Computed values

Calculations on a (010)-oriented MoTi surface in Cmmm (11.7 Å film) with PBEsol yield a density of states within about 0.2 eV of the Fermi energy of 1.223 states/eV per atom.
Calculations on a neutral Sn-on-Bi antisite in SnBiSbSe4 in R3m (28-atom cell, from the pure elements) with LDA yield an E_form of -0.01 eV.
With PBE, we obtain for a (100)-oriented NiPdSi2 surface in Pmn2_1 (3.4 Å film) an avg. NN distance r_NN of 2.240 Å, a geometric slab thickness excluding atomic radii of 1.903 Å and a closest atom–atom distance of 2.192 Å.
With PBEsol+D3(BJ), we obtain for a 2D sheet of Ga5InTe6 in Cm (2 layers) an electron affinity (EA) of 3.73 eV.
With PBE, we obtain for Hf2N2S in P6_3/mmc a static dielectric constant κ of 21.2.
With PBEsol, we obtain for an In-on-Si substitution in ZnCdSiO4 in I2_12_12_1 (1 in 4) a substitution energy E_sub of 6.86 eV.
Calculations on half-Heusler MnNiSb with PBE yield a cell volume per atom of 17.2 A^3/atom. As measured, it has a volume of 17.16 Å³/atom (diffraction).
Calculations on Ga4Ta2ScYAs4 in C222 with PET-MAD-S 1.6 (machine-learned potential) yield a ΔE_f of -0.43 eV/atom.
Calculations on a (11-20)-oriented Pb2SSe surface in R-3m (6.4 Å film) with LAK yield a work function Φ of 4.32 eV.
With PBE, we obtain for a neutral Se antisite on the S site (site 2 of 4) in a sheet of Hf3S4Se2 (27-atom cell) an ionisation energy of 5.91 eV.
Calculations on a (11-20)-oriented PdIr surface in R-3m (5.4 Å film) with PBEsol yield a γ_surf of 2.60 J m-2.
Calculations on BiPt4La4Sb3 in P-43m with PBEsol yield a Hill-averaged shear modulus G_H of 33.68 GPa, a Young's modulus (Voigt–Reuss–Hill average) of 90.22 GPa, a frequency of the highest optical mode at Γ in the computed cell of 167.5 1/cm, an E_mix (ref. LaPtBi and LaPtSb, both F-43m) of 0.820 meV/atom, a polycrystalline Poisson's ratio ν (Hill average) of 0.339 and a longitudinal wave velocity of the polycrystalline aggregate of 3.698 km/s.